First-principles data

When FePt2Zn (P4/mmm) (-1.2% biaxial strain in the (001) plane) is calculated with MACE-MPA-0 (machine-learned potential), the cell volume per atom is 14.2 Å³/atom. We ran DFT-r2SCAN on hexagonal Pt7Fe2 (P-62m, no. 189) and found that its cell volume per atom is 14.9 Å³/atom. When rhombohedral CoSr2Ge (R3m, no. 160) is calculated with DFT-r2SCAN, the cell volume per atom is 30.8 Å³/atom. We ran rSCAN on Ti7Te (Fm-3m) and found that its cell volume per atom is 17.3 Å³/atom. We ran PET-OMAD-S (machine-learned potential) on orthorhombic GaIn2S (Cmcm, no. 63) (-1% (010) biaxial strain) and found that its cell volume per atom is 21.8 Å³/atom. When AlB2-type Ga2Ba is calculated with r2SCAN+SOC, the cell volume per atom is 28.8 Å³/atom. We ran rVV10 on triclinic C12H12N2Te2 (P-1, no. 2) (under an applied pressure of 3 GPa) and found that its cell volume per atom is 9.8 Å³/atom. When tetragonal Cd4BeSe5 (I-4, no. 82) is calculated with DFT-HSE06, the cell volume per atom is 26.1 Å³/atom. We ran DFT-HSE06 on TiNb2 (Cmcm) (+2% biaxial strain in the (100) plane) and found that its cell volume per atom is 17.8 Å³/atom. We ran DFT-r2SCAN on triclinic AuNa4I2Cl (P-1, no. 2) and found that its cell volume per atom is 28.9 Å³/atom. When CaCuSb2 (P4/nmm) is calculated with DFT-r2SCAN, the cell volume per atom is 24.1 Å³/atom. We ran DFT-PBEsol on tetragonal Al4Ca4P4CN3 (I4mm, no. 107) and found that its cell volume per atom is 15.9 Å³/atom. We ran DFT (LDA) on In2S2Se (R-3m) and found that its cell volume per atom is 22.1 Å³/atom. When tetragonal GaIn5Te8 (I-4, no. 82) (under an applied pressure of 0.5 GPa) is calculated with DFT-r2SCAN, the cell volume per atom is 32.7 Å³/atom. We ran SevenNet-0 (machine-learned potential) on rhombohedral AlBiF6 (R-3, no. 148) and found that its cell volume per atom is 15.8 Å³/atom. We ran DFT-r2SCAN on orthorhombic Mo5Ta3 (Imm2, no. 44) (under an applied pressure of 2 GPa) and found that its cell volume per atom is 16.3 Å³/atom. We ran r2SCAN+rVV10 on montroydite (mercury oxide) (Pnma, no. 62) (+0.75% uniaxial strain parallel to [100]) and found that its cell volume per atom is 16.1 Å³/atom. In experiments on unstrained HgO (Pnma), the volume is 16.07 Å³/atom (diffraction). When monoclinic ZnCd2PbSe4 (Pm, no. 6) (Pm configuration, 46% heteroatomic pairs) is calculated with DFT-r2SCAN, the cell volume per atom is 29.4 Å³/atom. When cubic Nb3TaB4 (Pm-3m, no. 221) (-1.6% uniaxial strain parallel to [110]) is calculated with PET-MAD-S 1.6 (machine-learned potential), the cell volume per atom is 12.2 Å³/atom. When tetragonal AlIn2P2As (I4/mmm, no. 139) is calculated with BEEF-vdW, the cell volume per atom is 20.6 Å³/atom. We ran EAM (force field) on TiAl3-type Pd3Ta and found that its cell volume per atom is 15.7 Å³/atom. Measurements on it find a volume of 15.01 Å³/atom (diffraction). We ran r2SCAN+D4 on C8H6N2O2S4 (P-1) and found that its cell volume per atom is 12.3 Å³/atom. Experimentally, it has a volume of 12.81 Å³/atom (298 K, diffraction). We ran DFT-PBEsol on tetragonal AlGaIn2Se4 (I-4, no. 82) and found that its cell volume per atom is 26.3 Å³/atom. We ran PET-OMAD-S (machine-learned potential) on tetragonal sodium bismuth sulfide (P4/mmm, no. 123) and found that its cell volume per atom is 22.3 Å³/atom. When Sn7Te (Fm-3m) is calculated with DFT-PBEsol, the cell volume per atom is 26.9 Å³/atom. When orthorhombic MnLaGe (Pmmn, no. 59) (↑↑↓↓) is calculated with DFT-PBEsol, the cell volume per atom is 20.6 Å³/atom. When monoclinic Rh3RuZr2Hf2 (Cm, no. 8) is calculated with MACE-MPA-0 (machine-learned potential), the cell volume per atom is 17.9 Å³/atom. We ran PET-OMAD-S (machine-learned potential) on monoclinic barium bismuthate (C2/m, no. 12) (+3% (001) biaxial strain) and found that its cell volume per atom is 16.9 Å³/atom. As measured, unstrained BaBiO3 (C2/m) has a volume of 16.42 Å³/atom (diffraction). We ran DFT-r2SCAN on Ga3Al2P4Sb (R3m) and found that its cell volume per atom is 21.9 Å³/atom. When Ge4SeS3 (Cm) is calculated with rev-vdW-DF2, the cell volume per atom is 24.1 Å³/atom. When Si3Ge7 (I-4m2) (+0.8% uniaxial strain along [100]) is calculated with GFN1-xTB (tight binding), the cell volume per atom is 23.6 Å³/atom. We ran SevenNet-l3i5 (machine-learned potential) on orthorhombic VNb3O8 (Pmmm, no. 47) (-2.4% uniaxial strain parallel to [100]) and found that its cell volume per atom is 11.9 Å³/atom.